DFT results

Calculations on cubic AgNO₃ (P4₃32) with a learned potential, on a structure that the potential relaxed and DFT didn't yield a MLIP-relaxed volume (no DFT relaxation) of 26.96 Å³/atom, a MLFF formation energy E_form of the MLFF-optimised structure without DFT re-optimisation of -0.197 eV atom⁻¹ and a MLIP energy above competing phases (MLIP-relaxed structure, no DFT relaxation) of 70 meV atom⁻¹. Experimentally, AgNO3 (Pbca) has a volume of 12.97 Å³/atom (diffraction) and a formation enthalpy of -124.39 kJ/mol (298.15 K).

With r2SCAN+rVV10, we obtain for monoclinic CrGa₂S₄ (C2/m) a shear elastic modulus of 23 GPa and a modulus of elasticity in tension of 59 GPa.

Calculations on mullite-type Al₄Bi₂O₉ with HSE06 yield a formation energy per atom of -2.50 eV atom⁻¹.

With HSE06, we obtain for ZrGe7O16 (Immm) a total magnetic moment per atom of 0.00 Bohr magnetons per atom.

With HSE06, we obtain for trigonal Ga₂Ge₂AsTe (P-3m1) a calculated band gap of 0.61 eV.

With r²SCAN, we obtain for the (10-12) facet of hexagonal Be₄Cu₆ThY (P6/mmm) an electron work function of 3.99 eV.

Calculations on the (0001) facet of rhombohedral Ra₃As₂O₈ (R-3m) with r²SCAN yield an E_ads(H₂O) of -0.74 eV.

With r2SCAN+rVV10, we obtain for tetragonal SnSe₂ (I4₁/acd) a volume of 30.1 Å³/atom. When SnSe2 (P-3m1) is measured, the volume is 25.73 Å³/atom (diffraction).